At the DFT (r2SCAN) level, Sr2Fe2As3P in Pm shows a mass per unit volume of 5.17 g/cm^3 and a cohesive energy E_c of 3.90 eV per atom.
According to r2SCAN+rVV10, AlMgPO in No. 62 has a volume per atom of 15 Å^3/atom.
According to DFT (r2SCAN), CoThC in No. 131 has a formation energy from the elements of -0.3 eV per atom.
According to r2SCAN+U, szmikite (MnSO4·H2O) has a volume per atom of 11 Å^3/atom. In experiments on it, the volume is 10.59 Å³/atom (diffraction).
According to HSE06+D3, CrGa3Te6 in No. 162 has a magnetic moment per atom of 0.0 μ_B/atom.
According to r2SCAN+rVV10, VScAsSe2 in No. 160 (remark: the magnetic order is undecided) has a largest local moment of 1.47 Bohr magnetons, a magnetization of 0.00 T and an absolute DOS spin polarization at E_F of 0.00 %.
According to DFT (r2SCAN), CaLa3Mg5 in Immm has a mass per unit volume of 3.49 g/cm^3, a decomposition energy (negative if stable) of 31 meV atom⁻¹, a cohesive energy E_c of 2.59 eV per atom and a density of states at the Fermi energy of 0.82 per eV per atom.
According to DFT (r2SCAN), Au2MgGeS4 in No. 112 has a computed band-gap energy of 2.6 eV.
At the r2SCAN+U level, Mo2MgLa4O12 in No. 2 shows a shear modulus G of 53 GPa and an elastic modulus of 137 GPa.
According to DFT (r2SCAN), YGa3O6 in P42/nmc has a mass per unit volume of 6.37 g/cm^3, a decomposition energy (negative if stable) of 66 meV atom⁻¹ and a cohesive energy E_c of 5.48 eV per atom.
At the DFT (r2SCAN) level, Co3Zr in No. 166 shows a largest local moment of 1.67 Bohr magnetons, a magnetization of 0.80 T, an absolute DOS spin polarization at E_F of 46 % and an energy gain of the FM state over the most stable alternative spin configuration of 31 meV per magnetic atom.
At the DFT (r2SCAN) level, Fe3Nb5 in No. 166 shows a largest local moment of 2.48 Bohr magnetons, a magnetization of 0.00 T, an absolute DOS spin polarization at E_F of 0.00 % and an energy gain of the FM state over the most stable alternative spin configuration of -49.2 meV per magnetic atom.
According to DFT (r2SCAN), ErEuCe3N5 in No. 11 has a formation energy from the elements of -1.7 eV per atom.
According to r2SCAN+rVV10, BiSi2Se6 in P-1 has a mass per unit volume of 4.46 g/cm^3, a decomposition energy (negative if stable) of 50 meV atom⁻¹ and a cohesive energy E_c of 3.56 eV per atom.
At the DFT (r2SCAN) level, Al2NbTi2 in No. 71 shows a formation energy from the elements of -0.3 eV per atom.
At the DFT (r2SCAN) level, Mn3CuLa4P3O4Te in No. 129 shows a largest local moment of 3.75 Bohr magnetons, a magnetization of 0.00 T and an energy gain of the FM state over the most stable alternative spin configuration of -527 meV per magnetic atom.
According to r2SCAN+U+rVV10, Fe9(OH)27·5H2O in No. 1 (remark: the magnetic order is undecided) has a largest local moment of 4.02 Bohr magnetons, a magnetization of 0.10 T and an energy gain of the FM state over the most stable alternative spin configuration of -107 meV per magnetic atom.
According to DFT (r2SCAN), In2MgSiN4 in No. 4 has a formation energy from the elements of -0.7 eV per atom.
According to DFT (r2SCAN), YPbF7 in No. 4 has a magnetic moment per atom of 0.0 μ_B/atom.
At the DFT (r2SCAN) level, AlGa2InO6 in No. 61 shows a formation energy from the elements of -2.3 eV per atom.
At the DFT (r2SCAN) level, ZrNbGe in I4/mmm shows a volume per atom of 19 Å^3/atom.
At the DFT (r2SCAN) level, Ga3Cr6CN2 in No. 193 shows a formation energy from the elements of -0.3 eV per atom.
At the DFT (r2SCAN) level, Cr3CoCuTe6 in No. 149 shows a shear modulus G of 26 GPa and an elastic modulus of 68 GPa.
At the r2SCAN+rVV10 level, MoGaSbSe5 in No. 1 shows a mass per unit volume of 5.62 g/cm^3, a decomposition energy (negative if stable) of 45 meV atom⁻¹ and a cohesive energy E_c of 3.71 eV per atom.
According to hybrid DFT (HSE06), cubic barium fluoride has a computed band-gap energy of 8.8 eV. Measurements on BaF2 (Fm-3m) find a band gap of 10.6 eV (probably a direct gap, at 298 K, by two-photon absorption).
At the DFT (r2SCAN) level, NiMn2Ge2 in No. 187 shows a mass per unit volume of 7.06 g/cm^3, a decomposition energy (negative if stable) of 26 meV atom⁻¹, a cohesive energy E_c of 4.01 eV per atom and a density of states at the Fermi energy of 0.15 per eV per atom.
According to DFT (r2SCAN), FeAcO3 in No. 74 has a magnetic moment per atom of 0.0 μ_B/atom.
At the DFT (r2SCAN) level, PaTh3La3O13 in No. 148 shows a magnetic moment per atom of 0.0 μ_B/atom.
At the r2SCAN+U level, RbKMnV2O7 in P42/mnm shows a maximum spin polarization of the current over all directions of 0.00 %, a maximal altermagnetic spin-splitting energy of 0.00 eV, a mean altermagnetic band splitting of 0.000 eV and an energy gain of the most stable altermagnetic configuration over the lowest non-altermagnetic one of -0.1 meV per magnetic atom.
At the DFT (r2SCAN) level, Al2Co4FeZr in No. 123 shows a formation energy from the elements of -0.4 eV per atom.
At the DFT (r2SCAN) level, the (02-21) face of Fe6LiGe4 in No. 166 shows a vacuum work function of 4.5 eV.
At the r2SCAN+rVV10 level, the (0001) face of GdHBr in No. 166 shows a vacuum work function of 3.5 eV.